Calculated properties

## uranium technetium carbide (UTcC₂) (Pnma, #62)
PBEsol+SOC results
calculated band gap: 0.00 eV

## Pb4SnSSe4 (C2/m), (100) surface, 12.3 Å film
r2SCAN+SOC results
ionization potential: 4.82 eV

## Y-Ru-Au compound Y₅Ru₂Au (Fmmm, #69), Ni-for-Au substitution, substitution level 1/4
DFT (PBEsol) results
electronic density of states near the Fermi level (within about 0.4 eV): 0.804 states/eV per atom

## Zr8Al2C3N3 (P-3m1)
vdW-DF-C09 results
electronic density of states near the Fermi level (within about 0.4 eV): 0.285 states/eV per atom

## Sr₅Ge₂Si (I4/mcm, #140), neutral Ge monovacancy, 32-atom simulation cell
r2SCAN meta-GGA results
maximum host-atom displacement: 0.228 Å

## NiAg2Al3 (P-6m2), neutral Al interstitial, 24-atom cell, from the pure elements
PET-OMat-S (machine-learned potential) results
formation energy: 1.01 eV

## Sc2ZrCoCu2Al3 (Amm2), (010) surface, 11.3 Å film
DFT-LDA results
work function: 3.52 eV

## strontium nickel gold antimonide (Sr₂Ni₃AuSb₄) (C222, #21), As-for-Sb substitution (site 1 of 3), substitution level 1/12
HSE06 hybrid DFT results
electronic density of states near the Fermi level (within about 0.4 eV): 0.375 states/eV per atom

## iridium aluminum oxide (IrAlO₄) (I4₁md, #109)
MACE-MPA-0 (machine-learned potential) results
volume: 10.1 Å³ per atom

## Sn₂GeS₂Se₄ (C2/m, #12), 2D sheet, 1-layer slab
HSE06+D3 results
ionization potential: 6.48 eV

## Hf₄GePN₂ (112̄0) (P6̄m2, #187), film 4.9 angstroms in thickness
r2SCAN meta-GGA results
mean nearest-neighbour distance: 2.272 Å
distance between the top and bottom atomic planes of the slab: 3.989 Å
minimum distance between any two atoms: 2.083 Å

## tungsten telluride (W₃Te₄), (101̄1) thin film, ≈14 Å thick, Te → S substitution at the outermost Te sites
TASK results
work function: 4.74 eV

## Mn2FeGa (Fm-3m)
DFT (PBEsol) results
magnetization M: 1.76 μ_B/atom
measured: Mn2FeGa (tetragonal Heusler (D0_22-type), I4/mmm): saturation moment per atom = 0.1775 μB (5 K, magnetometry)

## iridium palladium silicide (IrPdSi₂) (Pmc2₁, #26), (010) surface plane, film 12.1 angstroms in thickness
vdW-DF results
remark: doubtful
work function: 4.27 eV

## rock-salt lead polonide (001), film 16.4 angstroms in thickness
HSE12s results
CBM depth below vacuum: 4.01 eV

## CdI2-type hafnium(IV) telluride, 2D sheet, 1-layer slab
PET-OMat-S (machine-learned potential) results
remark: doubtful: it includes the strain energy of another functional's geometry
formation energy from the elements: -0.83 eV atom⁻¹

## Y2Rh3Au (R-3m), neutral Y vacancy, 24-atom cell
r2SCAN+SOC results
electronic density of states near the Fermi level (within about 0.4 eV): 0.720 states/eV per atom

## tantalum vanadium boride (TaVB₄) (P6/mmm, #191), (112̄0) surface plane, film 9.1 angstroms in thickness
optPBE-vdW results
remark: doubtful: it includes the strain energy of another functional's geometry
specific surface energy: 2.76 J/m^2

## Ni-Cu compound Ni₃Cu (C2/m, #12), (010) surface plane, film 3.7 angstroms in thickness
r2SCAN meta-GGA results
magnetization M: 0.59 μ_B/atom

## Rh-Pt-Al compound RhPt₈Al₂ (C2/m, #12)
HSE12s results
calculated band gap: 0.00 eV

## MoSeTe (Imm2, #44), S-for-Se substitution (site 2 of 2), substitution level 1/8
r2SCAN+rVV10 results
lattice parameter a: 3.413 Å
lattice parameter b: 27.58 Å
unit cell dimension c: 5.890 Å
avg. dopant–NN distance (3 neighbors): 2.414 Å
per-atom volume change ΔV/V0: -0.607 %

## HfZrGa2 (I41md), (110) surface, 8.1 Å film
DFT-LDA results
remark: doubtful: it includes the strain energy of another functional's geometry
specific surface energy: 1.97 J/m^2

## GeSnC₃ (Imm2, #44)
r2SCAN meta-GGA results
calculated band gap: 0.00 eV

## 2H-chromium disulfide, neutral interstitial S, 24-atom simulation cell
HSE06 hybrid DFT results
calculated width of the largest electronic gap close to EF: 0.395 eV
calculated electronic gap between occupied and empty levels: 0.395 eV

## tin titanium oxide (Sn₂TiO₄) (P4₂/mbc, #135), Ni-for-Sn substitution, substitution level 1/8
SCAN+rVV10 results
net μ_spin per cell: 2 μB
largest local magnetic moment (spin contribution): 1.651 μB

## As₂OSeS (C2/m, #12)
r2SCAN+rVV10 results
electron effective mass: 0.38 m0

## Ge₂Si (101̄0) (P3̄m1, #164), H-passivated thin film, t = 6.8 Å
DFT (PBEsol) results
CBM depth below vacuum: 3.35 eV

## Ca3Ga4Al2 (C2/m), neutral C interstitial, 27-atom cell
r2SCAN meta-GGA results
maximum host-atom displacement: 0.418 Å

## Mg2Zn4GeO8 (I4/mmm)
DFT (PBEsol) results
B0: 158 GPa

## Cu₃VS₂Se₂ (Cmm2, #35)
r2SCAN meta-GGA results
lattice parameter a: 7.618 Å
lattice parameter b: 7.884 Å
unit cell dimension c: 5.475 Å
calculated density: 4.682 g/cm3
mean nearest-neighbour distance: 2.266 Å
average distance d_avg from Se to the 4 nearest atoms: 2.395 Å

## cesium cadmium tin chloride (Cs₂CdSnCl₆) (Fm3̄m, #225)
r2SCAN meta-GGA results
lattice parameter a: 10.83 Å

## ScPd2AgGa2 (P-3m1), neutral Pd vacancy, 36-atom cell, from the pure elements
DFT (PBEsol) results
formation energy: 1.74 eV